{"compound": "Cd2P3I", "space_group": "C2/c", "experiment": "Cd2P3I (Cc): volume 23.74 Å³/atom (diffraction)", "method": "PET-OMat-S (machine-learned potential)", "volume per atom [Å³/atom]": 24.8}
{"compound": "Nb2Ta2TiN5", "space_group": "C2/m", "method": "DFT (PBEsol)", "volume per atom [Å³/atom]": 10.3}
{"compound": "WGeSi", "space_group": "I4mm", "method": "SevenNet-0 (machine-learned potential)", "volume per atom [Å³/atom]": 14.5}
{"compound": "ordered NiGe0.25Si0.75", "space_group": "Pm", "method": "SevenNet-0 (machine-learned potential)", "volume per atom [Å³/atom]": 12.6}
{"compound": "VTiGe4", "space_group": "F222", "method": "DFT (PBEsol)", "volume per atom [Å³/atom]": 14.8}
{"compound": "CdZn5Mg2O8", "space_group": "Pm", "method": "DFT (r2SCAN)", "volume per atom [Å³/atom]": 12.4}
{"compound": "LuSi2NbO8", "space_group": "I-4m2", "method": "DFT (PBEsol)", "volume per atom [Å³/atom]": 10.7}
{"compound": "AgSr2O4", "space_group": "I4/mmm", "method": "SevenNet-l3i5 (machine-learned potential)", "volume per atom [Å³/atom]": 15.2}
{"compound": "W2MoS6", "space_group": "Cm", "method": "r²SCAN+D3(BJ)", "volume per atom [Å³/atom]": 17.9}
{"compound": "CuAu-ordered GaP0.5As0.5", "space_group": "P-4m2", "method": "PET-MAD-S 1.6+D3(BJ) (machine-learned potential)", "volume per atom [Å³/atom]": 21.2}
{"compound": "diamond cubic elemental silicon", "space_group": "Fd-3m", "experiment": "volume 20.02 Å³/atom (298 K, diffraction)", "method": "DFT-LDA", "volume per atom [Å³/atom]": 19.9}
{"compound": "rock-salt zinc monoxide", "experiment": "ZnO (P63mc): volume 11.90 Å³/atom (293 K, diffraction)", "method": "MACE-MPA-0 (machine-learned potential)", "volume per atom [Å³/atom]": 10.2}